Task: estimate the HSE06@PBE result for ZrAl₂SrO₆ (P4/mmm) (9 GPa).
Answer: calculated minimum direct energy gap 4.374 eV

Q: What does GW (G0W0 from PBEsol) give for ordered Ge₀.₅Si₀.₅O₂ (Cmmm) (biaxially strained by +3% in the (001) plane, cell otherwise fixed)?
A: The calculated minimum direct energy gap is 4.775 eV.

Q: What does HSE06@PBE give for ordered Cd₀.₅Hg₀.₅S (R3m)?
A: The calculated minimum direct energy gap is 1.027 eV.

Task: estimate the r2SCAN0 result for LaSO (Cmce) (-1.5% uniaxial strain along [100]).
Answer: calculated minimum direct energy gap 4.146 eV

Task: estimate the HSEsol result for TiSrO₂Se (Pmm2).
Answer: calculated minimum direct energy gap 2.172 eV

Task: estimate the HSE06 result for TaY₂AsO₈ (Cm) ((100) biaxial strain, ε = -2%).
Answer: calculated minimum direct energy gap 4.911 eV

Q: What does PBEsol give for ordered GaP₀.₇₅Sb₀.₂₅ (Amm2) (under uniaxial strain of +1.5% in the [100] direction)?
A: The calculated minimum direct energy gap is 0.152 eV.

Task: estimate the r2SCAN+D3(BJ) result for SnCsIBr₂ (P4/mmm).
Answer: calculated minimum direct energy gap 0.453 eV
Experiment gives SnCsIBr2 (alloy, Pm-3m) a band gap of 1.65 eV (optical absorption onset).

Task: estimate the PBE0 result for Cu4ICl3 (P-43m) (-2% biaxial strain in the (111) plane) (remark: doubtful: the pseudopotential, basis or grid may have caused an error).
Answer: calculated minimum direct energy gap 2.293 eV

Task: estimate the GFN1-xTB (tight binding) result for 2H-tungsten diselenide (P6₃/mmc).
Answer: calculated minimum direct energy gap 1.970 eV
Experimentally, WSe2 (P63/mmc) has a smallest direct gap of 1.71 eV (2H, 77 K, A exciton transition energy, exciton binding not added).

Q: What does HSE06@PBE give for AlLu₄LiSe₈ (F4̄3m) ((110) biaxial strain, ε = -2.4%)?
A: The calculated minimum direct energy gap is 1.302 eV.

Task: estimate the r2SCAN result for MgZnO2 (Pmc21) (+3% uniaxial strain along [100]).
Answer: calculated minimum direct energy gap 2.634 eV
Experimentally, MgZnO2 (alloy, P63mc) has a band gap of 4.5 eV (film).

Q: What does HSE06@PBE give for SnGe₂O₆ (C222) (in the unit cell of SnSi₂O₆)?
A: The calculated minimum direct energy gap is 4.598 eV.

Task: estimate the HSE06@PBE result for LiTaO3 (R-3c).
Answer: calculated minimum direct energy gap 5.207 eV
Measurements on LiTaO3 (R3c) find a smallest direct gap of 4.9 eV (298 K).

Task: estimate the GW (G0W0 from PBE) result for ordered Si₀.₃₇₅Ge₀.₆₂₅ (P4̄3m).
Answer: calculated minimum direct energy gap 0.974 eV

Q: What does HSE03 give for ordered Ge₀.₅Si₀.₅C (P6₃mc)?
A: The calculated minimum direct energy gap is 3.990 eV.

Q: What does PBEsol give for Al₃GaIn₂N₆ (Cm) (+1.6% strain along [010], no Poisson relaxation)?
A: The calculated minimum direct energy gap is 1.369 eV.

Q: What does GW (G0W0 from PBEsol) give for wurtzite MgO (P63mc) (+1.5% shear strain between [11-20] and [1-100])?
A: The calculated minimum direct energy gap is 5.693 eV.
As measured, unstrained MgO (magnesia, Fm-3m) has a band gap of 7.8 eV.

Q: What does HSE06 give for cesium copper trichloride (CsCuCl₃) (C222₁) ((001) biaxial strain, ε = -0.5%)?
A: The calculated minimum direct energy gap is 0.793 eV.
Measurements on CsCuCl3 (hexagonal, P6122) find an optical gap of 2.2 eV (film, 298 K, direct, UV-Vis Tauc plot).

Q: What does rSCAN give for GaBAsSb (R3m)?
A: The calculated minimum direct energy gap is 1.010 eV.

Q: What does AM05 give for Pb₃SSe₂ (C2/m) (biaxially strained by +3.6% in the (001) plane, cell otherwise fixed)?
A: The calculated minimum direct energy gap is 0.545 eV.

Task: estimate the HSE06 result for KTaO3 (Pm-3m).
Answer: calculated minimum direct energy gap 4.085 eV
In the lab, it shows a smallest direct gap of 4.35 eV (single crystal, spectroscopic ellipsometry).

Task: estimate the MS2 result for alpha-HAlO₂.
Answer: calculated minimum direct energy gap 6.445 eV

Q: What does GW (G0W0 from PBE) give for ordered Hf₀.₂₅Zr₀.₇₅O₂ (P4̄m2)?
A: The calculated minimum direct energy gap is 5.673 eV.

Task: estimate the HSEsol result for AsGaAl₂N₄ (Pm).
Answer: calculated minimum direct energy gap 1.953 eV

Q: What does HSE06@PBE give for ordered Rb₀.₇₅Cs₀.₂₅Cl₀.₇₅I₀.₂₅ (Pm3̄m) (under uniaxial strain of -1% in the [110] direction)?
A: The calculated minimum direct energy gap is 5.380 eV.

Q: What does PBE+D3(BJ) give for HgCu₂SiSe₄ (I4̄) (4 GPa)?
A: The calculated minimum direct energy gap is 0.322 eV.

Q: What does HSE06 give for ordered ZnS₀.₂Te₀.₈ (R3m)?
A: The calculated minimum direct energy gap is 1.463 eV.

Q: What does r2SCANh give for TiO2 (Fd-3m)?
A: The calculated minimum direct energy gap is 4.674 eV.
When TiO2 (anatase, I41/amd) is measured, the smallest direct gap is 3.5 eV.

Task: estimate the GLLB-SC result for B1 lead sulfide ((001) biaxial strain, ε = -1%).
Answer: calculated minimum direct energy gap 1.145 eV
Experimentally, unstrained PbS (rocksalt, Fm-3m) has a smallest direct gap of 0.41 eV (300 K).

Q: What does GW (G0W0 from PBE) give for alpha-germanium telluride (R3m) ((0001) biaxial strain, ε = +1%)?
A: The calculated minimum direct energy gap is 0.514 eV.

Task: estimate the GW (G0W0 from PBE) result for rock-salt MgSe (Fm-3m).
Answer: calculated minimum direct energy gap 3.910 eV
In the lab, MgSe (zinc blende, F-43m) shows a band gap of 4.05 eV (300 K).